Formula	Space group	Case	Theory	Remark	Theoretical band gap [eV]	lab value
RhNi₄Cu₄	I4/mmm	-	HSE06 hybrid DFT	-	0.00	-
Cs3GaF6	R-3	-	optPBE-vdW	-	6.06	-
MgSc₄Ag₅	P4/mmm	-	vdW-DF3-opt2	-	0.00	-
MnGeTe₃	R3̄	isolated sheet, 2 layers	mBEEF	-	0.00	-
YInI₆	C2	isolated sheet, 3 layers	r2SCAN meta-GGA	-	2.09	-
CaPt₃P	I4mm	-	rev-vdW-DF2	-	0.00	CaPt3P (antiperovskite-based tetragonal, P4/nmm): band gap = 0 eV (a metal, no gap)
Ca₂GaGeAs(010)	P2₁/m	8.3 Å film	r2SCAN+D3(BJ)	-	0.19	-
Sc₂Ti₂Ni₈Al₃Ga	Cm	-	r2SCAN meta-GGA	-	0.00	-
CaAg₂S₂(112̄0)	P3̄m1	6.2 Å film	HISS	-	2.41	-
Pd₄Ag(101̄1)	R3̄m	9.5 Å film	r2SCAN+SOC	-	0.00	-
NaHF2	Pnnm	(001) surface, 8.6 Å film	DFT (PBEsol)	-	6.61	-
V2RhPd2	I4/mmm	(110) surface, 5.7 Å film	HSE06 hybrid DFT	-	0.00	-
Ag5Cu	P4/mmm	-	HISS	-	0.00	-
MgZn3O4	P21/m	(010) surface, 6.0 Å film	DFT (PBEsol)	doubtful: the cell isn't fully relaxed	0.54	MgZn3O4 (alloy, P63mc): band gap = 3.83 eV (film, optical absorption)
orthorhombic Bi₂S₃	-	-	rev-vdW-DF2	-	1.22	band gap = 1.3 eV (orthorhombic)
V₄N₃	-	slab cut parallel to the (100) plane, about 8 Å thick, with Fe for the outermost V	r2SCAN meta-GGA	doubtful	0.00	-
CdO	-	slab cut parallel to the (101̄0) plane, about 13 Å thick, with Te for the outermost O	HSE06 hybrid DFT	-	0.00	-
Ba₂CoB₂O₆(010)	C2/m	7.9 Å film	HISS	not the ground state	5.00	-
Fe₅Ir₇	Cmmm	-	HSE06 hybrid DFT	not the ground state	0.00	-
ordered Ge₀.₇₅Si₀.₂₅	I4̄2d	-	HSE06 hybrid DFT	-	1.06	-
Ca₂AlGeAs(010)	P2₁/m	8.5 Å film	HSEsol	-	0.83	-
AsNbO₄	P1̄	isolated sheet, 2 layers	HISS+SOC	-	4.73	-
Pt₂Pd₇(101̄0)	P6̄2m	19.7 Å film	DFT (PBEsol)	-	0.00	-
AlSiCN(112̄0)	P3m1	7.7 Å film	HSE06 hybrid DFT	-	2.90	-